Calculated properties

At the r2SCAN+D3(BJ) level, a (0 1 0) slab of V2Cu2O7 (#43) (5.1 Å thick film) (remark: not the ground state) shows a maximum spin magnetic moment on a single atom of 0.627 Bohr magnetons. According to PBEsol, a Zr-on-Ti substitution (Zr_{Ti}) in MnTaTi2 (#123) (1/16 substitution) has a density of states N(E) averaged over approximately E_F ± 0.4 eV of 1.093 states/eV per atom. At the r2SCAN level, a Rh-on-Co substitution (Rh_{Co}) in Pt3Co (#221) (1/8 substitution) (remark: doubtful) shows an a of 3.874 angstrom, an average distance from the dopant site to its 12 nearest neighbors of 2.758 angstrom and a relative change in volume per atom of 0.358 %. According to PBEsol, the (010) surface of GaAl2AsSb2 (Cm) (4.2 Å film) has a calculated band gap of 1.39 eV. According to r2SCAN, NbTi3O8 (C2/m) (remark: doubtful: the average over energy may be far from the value at the Fermi level itself, and can even change the other way) has a density of states N(E) averaged over approximately E_F ± 0.4 eV of 0.488 states/eV per atom. At the HSE06 level, Cu2Pd3 (#123) shows a density of states N(E) averaged over approximately E_F ± 0.2 eV of 0.478 states/eV per atom. At the LDA level, neutral antisite I on the Hg sublattice (I_{Hg}) in HgKC2N2I (#63) (28-atom supercell) (remark: doubtful) shows a total spin moment m_s of the cell of 0.005 Bohr magnetons and a maximum spin magnetic moment on a single atom of 0.000 Bohr magnetons. At the r2SCAN+rVV10 level, W substituting for Zr in ZrIr2Pd (P4/mmm) (1 in 8) shows a density of states N(E) averaged over approximately E_F ± 0.4 eV of 0.628 states/eV per atom. At the HSE06 level, the (110) surface of CsRb4Br5 (I4/mmm) (13.9 Å film) shows an EA of 1.24 eV. At the optB88-vdW level, a (1 0 0) slab of Nb3Ge2 (#127) (6.8 Å thick film) shows a work function of 4.50 eV. At the r2SCAN level, a (0 1 0) slab of Ru2Zr3Si4 (#12) (6.0 Å thick film) shows a ⟨d_NN⟩ of 2.481 angstrom, a film thickness (nucleus to nucleus) of 4.194 angstrom and a smallest interatomic separation of 2.270 angstrom. At the HSE06 level, the (010) surface of AgInSTe (Cc) (8.6 Å film) shows an ionization energy of 6.11 eV. At the SOGGA level, IrCu7 (Fm-3m) shows a density of states N(E) averaged over approximately E_F ± 0.4 eV of 0.521 states/eV per atom. At the HISS+SOC level, Fe2YAsP (#42) shows a density of states N(E) averaged over approximately E_F ± 0.4 eV of 0.238 states/eV per atom. According to r2SCAN+rVV10, a (1 0 0) slab of Ni2ZrSi2 (#129) (7.6 Å thick film) has a work function of 4.46 eV. According to HISS, vacancy-ordered double perovskite SnRb2Cl6 has a calculated band gap of 4.86 eV. Experiment gives SnRb2Cl6 (Fm-3m) an optical gap of 4.42 eV (powder, diffuse reflectance).